First-principles data

## hexagonal zirconium mononitride [P63/mmc], in the TaN lattice
PET-OMAD-S (machine-learned potential) results
bulk modulus B: 382 GPa
experimental value: unstrained ZrN (Fm-3m): bulk modulus = 248 GPa

## antifluorite disodium oxide, +2.4% biaxial strain parallel to (110)
DFT (PBEsol) results
ε_s: 7.9
experimental value: unstrained Na2O (Fm-3m): static permittivity = 15 (at 450 MHz)

## ordered Hf0.5Zr0.5S2, 2D sheet, strained +3% along both in-plane axes
DFT (PBE) results
electron affinity (EA): 5.30 eV

## rhombohedral ordered Rb0.5Na0.5O4Br [R3m]
HSE06@PBE results
calculated band gap: 4.37 eV

## rhombohedral ordered YAl0.5In0.5N2 [R3m]
rVV10 results
calculated band gap: 1.04 eV

## rhombohedral ordered Ga1.5Al0.5O3 [R3], +1.2% [1-100] uniaxial strain
MACE-MPA-0+D3(BJ) (machine-learned potential) results
strain energy E_s: 1.245 meV per atom
uniaxial stress (tension positive): 3.481 GPa

## Hg3Zn3SeTe5 [P3m1]
DFT (r2SCAN) results
ρ: 6.766 g cm⁻³
⟨d_NN⟩: 2.678 angstrom
lattice parameter a: 4.421 angstrom
cell parameter along the c axis: 21.97 angstrom
average distance from the Se site to its 4 nearest neighbors: 2.637 angstrom

## hexagonal VReS4 (vanadium rhenium sulfide) [P-6m2]
r2SCAN+rVV10 results
density of electronic states g(E) within roughly 0.2 eV on either side of the Fermi level: 0.930 states/eV per atom

## stannite-type copper iron tin selenide
DFT (PBEsol) results
remark: not the ground state
mean atomic volume: 22.2 Å³/atom

## hexagonal intermetallic AgSn [P-6m2]
DFT (r2SCAN) results
remark: without LO-TO splitting
highest phonon wavenumber at q = 0 (without LO–TO splitting): 128 cm^-1

## Co2GaAl [P4/mmm]
optB88-vdW results
softest optical mode frequency at q = 0 (negative if unstable): 173.7 cm^-1

## monoclinic MnZn2O3 (manganese zinc oxide) [Cm]
SevenNet-l3i5 (machine-learned potential) results
Θ_D (elastic): 340.3 K

## rhombohedral ordered AlAs0.5P0.5 [R3m]
PBEsol0 results
remark: doubtful: it includes the strain energy of another functional's geometry
total energy with respect to the P3m1 configuration with 17% unlike-atom pairs: 0.029 meV per atom

## tetragonal ordered Cs0.5Rb0.5SnCl3 [P4/mmm]
DFT (PBE) results
directionally averaged hole effective mass (harmonic mean): 0.073 m_0

## zinc-blende gallium(III) nitride
rev-vdW-DF2 results
mean atomic volume: 11.6 Å³/atom
experimental value: GaN (P63mc): volume = 11.52 Å³/atom (diffraction)

## CdHgV2O7 [Ima2]
PBE+U results
net magnetic moment μ: 0.00 Bohr magnetons per atom

## trigonal Al3As2Sb [P3m1], in the Ga3As2Sb lattice
DFT (PBEsol) results
⟨d_NN⟩: 2.481 angstrom
average distance from the Al site to its 4 nearest neighbors: 2.521 angstrom

## NbMoTe4 (niobium molybdenum telluride), 2D sheet
MS2 results
vacuum work function: 5.15 eV

## trigonal copper aluminum telluride [P3m1], -2% biaxial strain parallel to (0001)
DFT (PBE) results
strain energy E_s: 6.867 meV per atom
average in-plane stress (tensile positive): -2.071 GPa

## monoclinic ordered W0.5Mo0.5SSe [Pm]
DFT (r2SCAN) results
remark: doubtful: it includes the strain energy of another functional's geometry
E_f: -0.79 eV per atom

## tetragonal As4BGaIn2 [I-4], +1% biaxial strain parallel to (100)
DFT (PBEsol) results
calculated band gap: 0.33 eV

## ZrTi2N3 [I4/mmm]
DFT (PBE) results
E_f: -1.69 eV per atom

## monoclinic Ti3MoSi4 (titanium molybdenum silicide) [Pm]
DFT (PBE) results
density of electronic states g(E) within roughly 0.2 eV on either side of the Fermi level: 0.599 states/eV per atom

## indium(II) sulfide, 2D sheet, uniaxial strain of +3.2% in the sheet plane, transverse to the shortest primitive vector
HSE06+D3(BJ)-ATM results
ionization potential (IP): 6.89 eV